LaTaO4 (space group Cmc21, no. 36), -2.4% biaxial strain in the (001) plane; r2SCAN; theoretical bandgap 4.13 eV
LaLuF6 (space group P2/m, no. 10); PBE; theoretical bandgap 6.86 eV
ordered Cd0.5Zn0.5Cl2, sheet, +3.6% biaxial strain in its plane; HSE06@PBE; theoretical bandgap 5.10 eV
PtHgIn (space group P3m1, no. 156), P3m1 order with 33% unlike pairs; LDA; theoretical bandgap 0.00 eV
WMoSe4, sheet, on the lattice of WMoS4; HSE06@PBE; theoretical bandgap 1.86 eV
CrTaO4 (space group Pmn21), no spin; r2SCAN; theoretical bandgap 0.00 eV [experimental value: CrTaO4 (alloy, P42/mnm): band gap 2.82 eV (UV-vis diffuse reflectance)]
NbRu2IrO8 (space group Imm2, no. 44), at 2.5 GPa; r²SCAN+D3(BJ)-ATM; theoretical bandgap 0.00 eV
In2Al2As3P (space group Fmm2); HSEsol; theoretical bandgap 1.61 eV